DFT results

Sn₂SiSe₄ [Pc] by r²SCAN => cell volume per atom 30.9 A^3/atom
AuCu3-type lanthanum tristannide by r²SCAN => net magnetic moment μ 0.00 μB per atom
RbScO2 [P63/mmc] by r²SCAN+rVV10 => formation enthalpy -3.01 eV per atom
KAcS₂ [Fd3̄m] by r²SCAN+rVV10 => net magnetic moment μ 0.00 μB per atom
cubic perovskite potassium tantalate by r²SCAN => D_calc 7.01 g/cm^3, cohesion energy 6.39 eV per atom; vs observed: density = 7.013 g/cm³ (perovskite type, X-ray cell volume)
Sn(NH₃)₂Br₂ [C2] by r²SCAN => cell volume per atom 15.8 A^3/atom
AgAu₂Zn [Fm3̄m] by GGA-PBEsol => cell volume per atom 16.2 A^3/atom
La₁₇Sc₁₅O₄₈ [P1̄] by r²SCAN => cell volume per atom 13.6 A^3/atom
LiCdGa [P6̄m2] by r²SCAN => formation enthalpy -0.20 eV per atom
KYS₂ [R3̄m] by HSE => calculated electronic band gap 3.32 eV; vs observed: KYS2 (R-3m): band gap = 4.01 eV (doped, band edge in photoluminescence excitation)
CaMgCd₄ [F4̄3m], wavelength: 300, thickness: 10 by GGA-PBEsol => smallest principal value of ħω_p 5.87 eV, 300 nm reflectivity 61 %, −Re(ε)/Im(ε) at a wavelength of 300 nm 1.24, L* 93, a* -1, color coordinate b* 1
RbAuS [Cmcm] by a calculation of effective masses (r²SCAN on HSE06's structure, without spin-orbit coupling) => lowest hole effective mass in any crystal direction 0.53 m_e, largest principal effective mass of holes 5.59 m_e, valence-band DOS effective mass 1.48 m_e, energy separation between the highest and second-highest valence bands at the VBM k-point 1.52 eV, smallest energy separation to the next band among states near the valence band maximum 1.37 eV